Computed values

W3MoGe2Si6 in C2/m was studied in SCAN, where its calculated E_gap equals 0.00 eV.

RbLi6BiO6 in R-3m (lattice parameters set to KLi6BiO6 values) was studied in mBJ, where its calculated E_gap equals 2.58 eV.

An atomically thin sheet of WMoS4 was studied in RPBE, where its calculated E_gap equals 1.68 eV.

Within DFT-LDA, GeBiGaS4 in I-4m2 is found to have a calculated E_gap of 0.00 eV.

Within r2SCAN meta-GGA, monoclinic MgWO4 (biaxially strained by +1.6% in the (100) plane, cell otherwise fixed) is found to have a calculated E_gap of 3.59 eV. As measured, unstrained MgWO4 (wolframite, P2/c) has a band gap of 4.06 eV (direct, optical absorption).

Within rSCAN, TiTaRuAl in P4mm (lattice parameters set to TiTaRuCo values) is found to have a calculated E_gap of 0.00 eV.

Within SCAN, β-Sn3N4 in P63/m (-3% biaxial strain in the (0001) plane, other dimensions held) is found to have a calculated E_gap of 0.77 eV. Measurements on unstrained Sn3N4 (Fd-3m) find a band gap of 1.6 eV (powder, soft X-ray absorption and emission spectroscopy).

Within DFT (PBEsol), NaLaRu2O6 in Imm2 is found to have a calculated E_gap of 0.00 eV.

Within r2SCAN meta-GGA, Sr2HfNbO6 in I4/m is found to have a calculated E_gap of 0.00 eV.

LaYAl2O6 in I-42m was studied in r2SCAN meta-GGA, where its calculated E_gap equals 4.18 eV.

Within DFT (PBE), AlB5N6 in P3m1 is found to have a calculated E_gap of 0.00 eV.

Within PBE0@PBE, Si3Ge3N8 in Pm (-2.4% biaxial strain in the (001) plane) is found to have a calculated E_gap of 5.53 eV.